- GaHfP2F in P-6m2: PBE volume per atom 19.4 A^3/atom
- diamond-cubic germanium in Fd3̄m: CHGNet 0.3.0 (machine-learned potential) volume per atom 23.9 A^3/atom; vs lab value: volume = 22.64 Å³/atom (298 K, diffraction)
- In2GaAlN4 in I-4, -1.5% biaxial strain in the (001) plane: PBEsol volume per atom 12.8 A^3/atom
- Zr2Rh4AlSb in R-3m, -1% biaxial strain in the (0001) plane: MACE-MPA-0 (machine-learned potential) volume per atom 16.7 A^3/atom
- Ti₃SiC₄ in P4̄3m: PBE volume per atom 12.7 A^3/atom
- ReMoO₆ in P4/nmm: PBE volume per atom 13.8 A^3/atom
- MgCdS₂ in R3m: WC volume per atom 24.1 A^3/atom
- V₃CB₂ in Amm2: r2SCAN volume per atom 9.8 A^3/atom
- GeSi₂O₆ in C222: PBEsol+U volume per atom 14.6 A^3/atom
- Ge₂Sb₂S₂Te₃ in Cm, at 2 GPa: r2SCAN volume per atom 27.8 A^3/atom
- β-scandium: rVV10 volume per atom 24.4 A^3/atom; vs lab value: Sc (P63/mmc): volume = 25.00 Å³/atom (diffraction)
- cubic perovskite BZO, +4.5% biaxial strain in the (001) plane: rigid-ion Morse (force field) volume per atom 15.9 A^3/atom; vs lab value: unstrained BaZrO3 (Pm-3m): volume = 14.73 Å³/atom (diffraction)
- TaNb3P4 in C2: r2SCAN volume per atom 15.9 A^3/atom
- Os₂B₃C in Pmn2₁, at 8 GPa: PBE volume per atom 8.9 A^3/atom
- Sn₂SeTe in P4/mmm, +1.5% biaxial strain in the (100) plane: r2SCAN+rVV10 volume per atom 29.9 A^3/atom
- CoNiCu in Cm, -1% uniaxial strain along [010]: PBEsol volume per atom 10.7 A^3/atom
- Pb₄Cd₄S₇Se in Cm: LDA volume per atom 27.3 A^3/atom
- tetragonal barium titanium oxide in P4mm: PBE volume per atom 13.5 A^3/atom; vs lab value: volume = 12.85 Å³/atom (diffraction)
- MnFe₃ in P6̄m2: PBEsol volume per atom 9.9 A^3/atom
- PbCd3Se4 in R3m: LDA volume per atom 29.6 A^3/atom
- NaScF₄ (sodium tetrafluoroscandate) in P6̄, -1% biaxial strain in the (11-20) plane: r2SCAN volume per atom 10.4 A^3/atom; vs lab value: unstrained NaScF4 (P31): volume = 12.50 Å³/atom (293 K, diffraction)
- YGaAl₂N₄ in Pmm2: PET-MAD-S 1.6+D3(BJ) (machine-learned potential) volume per atom 10.3 A^3/atom
- GaAl₂P₃ in Cm, +4.5% uniaxial strain along [001]: PBE volume per atom 21.5 A^3/atom
- hcp niobium metal in P6₃/mmc: PET-OMat-S (machine-learned potential) volume per atom 18.9 A^3/atom; vs lab value: Nb (Im-3m): volume = 18.07 Å³/atom (diffraction)
- MnFePd₃Ni₃ in P4̄m2, +2% biaxial strain in the (001) plane: PBEsol volume per atom 12.7 A^3/atom
- CoHfTa₂O₈ in P2: PBE+U volume per atom 11.9 A^3/atom
- AlB₂ (aluminium diboride) in P6/mmm, -3% biaxial strain in the (0001) plane: PBEsol volume per atom 8.0 A^3/atom
- SiSn in Cc: GFN1-xTB (tight binding) volume per atom 25.8 A^3/atom
- BiScO₃ (bismuth scandium oxide) in R3c: PBEsol volume per atom 13.5 A^3/atom; vs lab value: BiScO3 (C2): volume = 13.73 Å³/atom (diffraction)
- GaAuS₃ in C2/c: PBE volume per atom 21.1 A^3/atom
- Bi₃As₅ in R3m, at 1 GPa: PBEsol volume per atom 25.6 A^3/atom
- HfZrPt₆B in P4mm: PBE volume per atom 15.8 A^3/atom